According to HISS, Zr2MgIn [Pmmm] (at the lattice parameters of Zr2ZnIn) has a calculated band gap of 0.00 eV.

According to HISS, Zn4SeS2Te [I-4] has a calculated band gap of 2.99 eV.

At the HSE level, B33 HfPt shows a calculated band gap of 0.00 eV.

According to WC, YTi2Ir2 [Fmmm] has a calculated band gap of 0.00 eV.

At the GLLB-SC level, ordered Sc0.5Al0.5N [I41/amd] (+1.5% equibiaxial strain in (001), other strain components zero) shows a calculated band gap of 2.65 eV.

According to MS-PBEl, CdGaSbSe [R3m] (-3% equibiaxial strain in (0001)) has a calculated band gap of 0.22 eV.

At the r²SCAN level, BeZn3STe3 [R3m] shows a calculated band gap of 1.66 eV.

According to SCAN0, ordered CsK0.5Rb0.5PtC2 [Cm] (-3% equibiaxial strain in (010)) has a calculated band gap of 2.33 eV.

At the r²SCAN level, WZ indium phosphide (ε_[1-100] = +1%, uniaxial) shows a calculated band gap of 1.06 eV. In the lab, InP (P63mc) shows a band gap of 1.42 eV (nanostructure, 300 K, photoluminescence).

At the mBJ level, As2Se3 [P-3m1] (+2.4% biaxial strain in the (0001) plane, other dimensions held) shows a calculated band gap of 0.68 eV. As measured, unstrained As2Se3 (amorphous) has an optical gap of 1.73 eV (optical absorption and reflectivity).

According to HSE, Mo5RhAl2 [P-4m2] has a calculated band gap of 0.00 eV.

According to HSE, SrPt3P [P4mm] has a calculated band gap of 0.00 eV. In the lab, SrPt3P (P4/nmm) shows a band gap of 0 eV (a metal, no gap).